Calculated properties

rhombohedral ZrTaCSi [R3m], at 3 GPa by PBEsol → computed band gap Eg 0.00 eV
tetragonal Sr2TiNbO6 [P4/mmm], +1.5% biaxial strain in the (001) plane by r²SCAN → lowest Γ-point phonon frequency excluding acoustic modes (imaginary reported as negative) 29.92 cm-1
VHf2TaO8 [P2/m] by PBE → formation enthalpy -2.99 eV atom⁻¹
K6ZnTe4 [P63mc], +1% biaxial strain in the (0001) plane by HSE06@PBE → computed minimum direct energy gap 2.222 eV
gallium selenide, two-dimensional (2D) nanosheet, +0.8% biaxial strain in its plane by PBE0@PBE → computed minimum direct energy gap 3.548 eV
YGa2N3 [P-3m1] by WC → formation enthalpy -0.62 eV atom⁻¹
NaCl-type hafnium monoxide by MACE-MPA-0 (machine-learned potential) → cell volume per atom 11.6 Å3/atom
orthorhombic SnGeO4 [Cmmm], at 5 GPa by HSE06@PBE → computed minimum direct energy gap 3.081 eV
chalcopyrite LiInTe2 [I-42d] by r²SCAN → formation enthalpy -0.79 eV atom⁻¹
orthorhombic indium(I) iodide [Cmcm] by HSE06@PBE → computed band gap Eg 1.73 eV
α-GaAsO4 [P3121] by SevenNet-l3i5 (machine-learned potential) → cell volume per atom 14.6 Å3/atom; vs experimental value: volume = 13.61 Å³/atom (173 K, diffraction)
orthorhombic CaSi6 [Cmcm] by PET-OMat-S (machine-learned potential) → cell volume per atom 18.7 Å3/atom
Ti4InAlO2 [P-6m2], -0.8% biaxial strain in the (10-10) plane by CHGNet 0.3.0 (machine-learned potential) → E_strain 0.613 meV per atom, mean in-plane normal stress in the tension-positive convention -0.897 GPa
Ga5PAs4 [R3m], +1.5% biaxial strain in the (0001) plane by TPSS → effective mass of electrons 0.04 m_0
rhombohedral CuInI4 [R-3m], -1.5% biaxial strain in the (0001) plane by PBE+D3(BJ) → unit-cell edge length a 4.025 Å, length of lattice vector c 79.62 Å, crystallographic density Dx 6.118 g/cm^3, mean nearest-neighbour (NN) spacing 2.918 Å, shortest center-to-vertex distance in the In coordination polyhedron 3.047 Å, maximum distance from In to its first-shell neighbors 3.052 Å
K2BiSbO6 [R3], -4.5% biaxial strain in the (10-10) plane by PBEsol → E_strain 21.87 meV per atom, mean in-plane normal stress in the tension-positive convention -4.783 GPa
R-manganese dioxide, -3% biaxial strain in the (001) plane by PBE (remark: doubtful) → effective mass of electrons 2.20 m_0
monoclinic SnSi3C2Ge2 [Pm] by r²SCAN (remark: doubtful: the k-mesh, or the interpolation on it, may be too coarse) → DOS within ~0.2 eV of EF 0.209 states/eV per atom
monoclinic LuScTa2O8 [P2], +1.6% biaxial strain in the (001) plane, other dimensions held by MACE-MPA-0 (machine-learned potential) → E_strain 7.018 meV per atom, mean in-plane normal stress in the tension-positive convention 5.529 GPa
trigonal NiCu [P-3m1] by LDA → DOS within ~0.2 eV of EF 1.145 states/eV per atom, average Fermi velocity 2.567 10⁵ m/s, spin polarization P close to the Fermi level -56.34 %, largest local spin magnetic moment μ_spin 0.382 μ_B
Mg2ZnO3 [P3m1], -1.6% biaxial strain in the (0001) plane by r²SCAN → cell volume per atom 11.6 Å3/atom
TaRe2 [I4/mmm] by PBEsol → Debye temperature from elastic constants 361.3 K
TaNbAsP [Imm2], +2.25% shear strain between [001] and [010] by PBEsol → E_strain 2.982 meV per atom, shearing stress (τ) 2.594 GPa
monoclinic SbP4TaO10 [Pc] by r2SCAN+D3(BJ)-ATM (remark: doubtful) → directional harmonic mean hole mass ⟨1/mh*⟩⁻¹ 1.677 m_0